Computed values

Crystal, Symmetry, Case, Theory, Remark, Result, measured
aluminum gallium nitride (AlGa5N6), R3, -, GAM, -, directionally averaged hole effective mass (harmonic mean) 0.468 m_e, -
Y6MoO12, R-3, +3% uniaxial strain along [11-20], DFT-HSE06, -, calculated direct band gap 3.713 eV, -
cesium silver rhodium chloride (Cs2AgRhCl6), P-3m1, -, PET-OMAD-S (machine-learned potential), without LO-TO splitting, highest-frequency Γ mode without LO–TO splitting 311 cm⁻¹, -
Cd2SSe, R3m, -, PBEsol on HSE06 bands + spin-orbit coupling, doubtful, in-plane (ab) hole mobility at 300 K 69.61 cm² V⁻¹ s⁻¹; hole mobility along the c axis at 300 K 17.83 cm² V⁻¹ s⁻¹; average μ_h in the strain plane at 300 K 69.61 cm² V⁻¹ s⁻¹; 300 K hole mobility in the direction normal to the strained plane 17.83 cm² V⁻¹ s⁻¹, -
magnesium telluride (MgTe), P3m1, -, DFT-r2SCAN, -, calculated E_g 3.11 eV, MgTe (phase not stated): band gap = 3.5 eV (approximate)
lanthanum ruthenium iridium boride (LaRuIrB2), I-4m2, -, mBEEF, -, cell volume per atom 15.5 Å³/atom, -
La-Pt-Cu compound LaPtCu4, P-6m2, -, DFT-HSE06, -, cell volume per atom 16.6 Å³/atom, -
TiSn3S2Se3, P3m1, -, DFT (LDA), -, calculated E_g 0.00 eV, -
Hf-Ti-In compound Hf3TiIn, Imm2, +2% uniaxial strain along [100], DFT-r2SCAN, -, cell volume per atom 21.2 Å³/atom, -
hafnium carbide (Hf2C), R-3m, -, DFT-PBEsol, -, ρ(300 K) 23.6 micro-ohm cm, -
barium strontium molybdenum oxide (BaSrMo2O8), Pm, "+1.6% biaxial strain in the (100) plane, other dimensions held", DFT-HSE06, -, calculated E_g 5.65 eV, "BaSrMo2O8 (alloy, I41/a): band gap = 4.71 eV (nanostructure, UV-visible absorption)"
Y-Ni-Ga compound Y2Ni2Ga, Immm, +0.75% biaxial strain in the (001) plane, DFT-PBEsol, -, lowest optical-branch frequency at the BZ center (negative for an imaginary mode) 128.2 cm⁻¹, -
ZnMgGe2O6, C2/c, -, DFT-r2SCAN, -, electron band mass 0.33 m_e, -
strontium silicide (SrSi2), R-3m, -, DFT-PBEsol, -, ρ(300 K) 26.4 micro-ohm cm, -
Ni-Al compound NiAl, P2_13, -, PET-OMAD-S (machine-learned potential), without LO-TO splitting, highest-frequency Γ mode without LO–TO splitting 388 cm⁻¹, -
Cu-Cd compound CuCd2, Fm-3m, -, HISS, -, density of states N(E) averaged over approximately E_F ± 0.4 eV 0.324 states/eV per atom, -